CuMg2AlSe4 in Pmn21
functional: HSE06
calculated band gap: 2.79 eV

LaPdZn intermetallic in Pnma
functional: r2SCAN
calculated band gap: 0.00 eV

BeClF in Cmc21
functional: HSE06
calculated band gap: 8.27 eV

cadmium thiogallate (CdGa2S4)
functional: r2SCANh
calculated band gap: 3.36 eV
lab value: band gap 3.54 eV (photoconductivity response)

barium lutetium bismuth oxide (Ba2LuBiO6) in R-3
functional: r2SCANh
calculated band gap: 3.32 eV

thallium vanadium sulfide (TlV2S4) in Imm2
functional: HSE06
calculated band gap: 0.79 eV

Ni4ZnP3 in Pm
functional: r2SCAN
calculated band gap: 0.00 eV

calcium bismuth sulfide (CaBi2S4) in R-3m
functional: HSE06+D3
calculated band gap: 1.78 eV

Ba2NO3Ta in Immm
functional: r2SCAN
calculated band gap: 1.14 eV

cesium lead bismuth bromide (CsPbBiBr6) in P21
functional: HSE06
calculated band gap: 3.81 eV

CoB2O4 in C2/c
functional: r2SCAN
calculated band gap: 1.49 eV

Ca3PN in Pnma
functional: r2SCAN
calculated band gap: 1.56 eV

Cs5AuSeI2 in P4/nmm
functional: HSE06
calculated band gap: 2.34 eV

chalcopyrite LiInSe2 in I-42d
functional: r2SCANh
calculated band gap: 2.69 eV
lab value: LiInSe2 (orthorhombic, Pna21): band gap 2.86 eV (direct)

dipotassium tetrabromopalladate in P4/mmm
functional: HSE06
calculated band gap: 2.49 eV
lab value: optical gap 1.82 eV (single crystal, 8 K, optical absorption)

wurtz-stannite Ag2GeHgS4 in Pmn21
functional: r2SCAN+rVV10
calculated band gap: 0.63 eV